Formula & Space group & Case & lab value & Theory & Remark & Bulk modulus [GPa] \\
\hline
Mg7Si4O14(OH)2 & C2 & structure from r2SCAN relaxation & Mg1.75SiH0.5O4 (alloy, hydrous wadsleyite, Imma): bulk modulus 153 GPa (single crystal, 298 K, K0' fixed at 4, X-ray diffraction) & AFQMC, under hydrostatic pressure & in a supercell of 29 atoms, carried to the infinite crystal by the RPA & 135 \\
HgIn2Te4 & I-42m & - & bulk modulus 29.9 GPa (defect stannite, single crystal, ultrasonic pulse superposition) & r2SCAN0 & - & 29 \\
forsterite (Mg2SiO4) & Pnma & - & bulk modulus 130 GPa (olivine, Voigt-Reuss-Hill average) & revTPSS & - & 125 \\
griceite (LiF) & - & - & bulk modulus 70 GPa (isothermal, extrapolated to 0 K) & r2SCAN+rVV10 & - & 80 \\
calcite CaCO3 & R-3c & - & bulk modulus 74.68 GPa (calcite, 298 K, adiabatic, Hill average from measured single-crystal stiffnesses, ultrasonic pulse) & rev-vdW-DF2 & - & 80 \\
TiOCl & Pmmn & - & bulk modulus 31 GPa (orthorhombic layered oxyhalide, ambient-pressure phase, 300 K, synchrotron x-ray powder diffraction) & optB86b-vdW & - & 41 \\
CsCl-type CsBr & - & - & bulk modulus 15.6 GPa (adiabatic) & DFT-r2SCAN & - & 15 \\
Sr(NO3)2 & Pa-3 & - & bulk modulus 33.7 GPa (at 293 K) & PBE+D3 & - & 33 \\
TbN & Fm-3m & - & bulk modulus 176 GPa (high-pressure X-ray powder diffraction to 43 GPa) & PBE+D3 & - & 167 \\
smithsonite (ZnCO3) & R-3c & - & bulk modulus 124 GPa & rev-vdW-DF2 & - & 124 \\
L10 TiAl & - & - & TiAl (γ, P4/mmm): bulk modulus 110 GPa (298 K) & r2SCAN+D4 & - & 117 \\
rock-salt YSb & Fm-3m & - & bulk modulus 66 GPa (NaCl type) & PET-OMAD, Reuss's bound at 300 K, on a structure that the potential relaxed and DFT didn't & - & 60 \\